First-principles data

Calculations on InGaAl2N4 (space group P-4m2) with GGA-PBE yield a c<sub>33</sub> of 236.8 GPa, a c<sub>44</sub> of 125.5 GPa, a Poisson's ratio (Hill) of 0.269, a H<sub>V</sub> (empirical estimate) of 13.86 GPa, an aggregate compressional wave velocity V<sub>P</sub> of 7.589 km/s and a S-wave velocity of the polycrystalline material of 4.268 km/s.
Calculations on TiMo2N3 (space group P-3m1) with GGA-PBE yield a c<sub>33</sub> of 730.9 GPa and a c<sub>44</sub> of 252.8 GPa.
With DFT-LDA, we obtain for Sn<sub>3</sub>S<sub>5</sub>Se (space group P3m1, #156) a c<sub>33</sub> of 33.67 GPa, a c<sub>44</sub> of 13.33 GPa and a Poisson's ratio (Hill) of 0.248.
Calculations on In<sub>3</sub>N<sub>2</sub>As (space group I-4m2, #119) with GGA-PBE yield a c<sub>33</sub> of 100.7 GPa, a c<sub>44</sub> of 36.73 GPa, a Poisson's ratio (Hill) of 0.355, a H<sub>V</sub> (empirical estimate) of 4.178 GPa, an aggregate compressional wave velocity V<sub>P</sub> of 4.445 km/s and a S-wave velocity of the polycrystalline material of 2.108 km/s.
With rev-vdW-DF2, we obtain for KNaAl<sub>2</sub>Te<sub>4</sub> (space group I422, #97) a c<sub>33</sub> of 69.70 GPa, a c<sub>44</sub> of 14.10 GPa, a Poisson's ratio (Hill) of 0.251, an aggregate compressional wave velocity V<sub>P</sub> of 3.130 km/s, a S-wave velocity of the polycrystalline material of 1.804 km/s and a Debye characteristic temperature from elastic data of 191.3 K.
In the lab, ZnS (P63mc) shows a C33 of 140 GPa (single crystal, ultrasonic), a C44 of 29 GPa (single crystal, ultrasonic) and a Poisson's ratio of 0.31 (single crystal). In the lab, ZnS (F-43m) shows a Debye temperature of 346 K (from elastic constants, from measured elastic constants). In the lab, ZnS (phase not stated) shows a longitudinal speed of sound of 5.47 km/s. In the lab, ZnS (sphalerite, F-43m) shows a transverse speed of sound of 2.56 km/s (mean value for mineral). With GGA-PBE, we obtain for wurtzite zinc monosulfide a c<sub>33</sub> of 136.4 GPa, a c<sub>44</sub> of 27.63 GPa, a Poisson's ratio (Hill) of 0.298, an aggregate compressional wave velocity V<sub>P</sub> of 5.321 km/s, a S-wave velocity of the polycrystalline material of 2.855 km/s and a Debye characteristic temperature from elastic data of 348.6 K.
Calculations on LiScCoH5 (space group P4/nmm) with GGA-PBE yield a c<sub>33</sub> of 83.95 GPa, a c<sub>44</sub> of 29.40 GPa, a Poisson's ratio (Hill) of 0.200, an aggregate compressional wave velocity V<sub>P</sub> of 5.875 km/s, a S-wave velocity of the polycrystalline material of 3.599 km/s and a Debye characteristic temperature from elastic data of 582.6 K.
Calculations on NbMoS<sub>4</sub> (space group P-6m2, #187) with rVV10 yield a c<sub>33</sub> of 60.22 GPa and a c<sub>44</sub> of 9.03 GPa.
With r²SCAN, we obtain for In<sub>2</sub>GaP<sub>3</sub> (space group P3m1, #156) a c<sub>33</sub> of 148.1 GPa, a c<sub>44</sub> of 34.17 GPa, a Poisson's ratio (Hill) of 0.272, a H<sub>V</sub> (empirical estimate) of 5.893 GPa, an aggregate compressional wave velocity V<sub>P</sub> of 5.242 km/s and a S-wave velocity of the polycrystalline material of 2.932 km/s.
With optB88-vdW, we obtain for BaSnO<sub>2</sub> (space group P4mm, #99) a c<sub>33</sub> of 45.09 GPa, a c<sub>44</sub> of 24.13 GPa and a Poisson's ratio (Hill) of 0.298.
With GGA-PBEsol, we obtain for Li<sub>4</sub>BN<sub>2</sub>Cl (space group P4/mmm, #123) a c<sub>33</sub> of 2.95 GPa, a c<sub>44</sub> of 1.37 GPa and a Poisson's ratio (Hill) of 0.215.
As measured, BP (F-43m) has a Poisson's ratio of 0.19 and a Vickers hardness of 29 GPa (polycrystal, load 4 N, Vickers). With GGA-PBEsol, we obtain for wurtzite BP (space group P63mc) a c<sub>33</sub> of 464.7 GPa, a c<sub>44</sub> of 133.7 GPa, a Poisson's ratio (Hill) of 0.135, a H<sub>V</sub> (empirical estimate) of 24.73 GPa, an aggregate compressional wave velocity V<sub>P</sub> of 11.37 km/s and a S-wave velocity of the polycrystalline material of 7.382 km/s.
Calculations on Zr4SeTe7 (space group P3m1) with rVV10 yield a c<sub>33</sub> of 41.93 GPa, a c<sub>44</sub> of 5.39 GPa and a Poisson's ratio (Hill) of 0.324.
With GGA-PBE, we obtain for HfTiSi<sub>2</sub>O<sub>8</sub> (space group I-4m2, #119) a c<sub>33</sub> of 434.1 GPa and a c<sub>44</sub> of 103.3 GPa.
Calculations on NaLiSe (space group P4/nmm, #129) with DFT-LDA yield a c<sub>33</sub> of 61.76 GPa, a c<sub>44</sub> of 21.46 GPa, a Poisson's ratio (Hill) of 0.237, an aggregate compressional wave velocity V<sub>P</sub> of 4.523 km/s, a S-wave velocity of the polycrystalline material of 2.656 km/s and a Debye characteristic temperature from elastic data of 319.1 K.
With GGA-PBEsol, we obtain for InGaN<sub>2</sub> (space group P3m1, #156) a c<sub>33</sub> of 309.4 GPa and a c<sub>44</sub> of 59.84 GPa.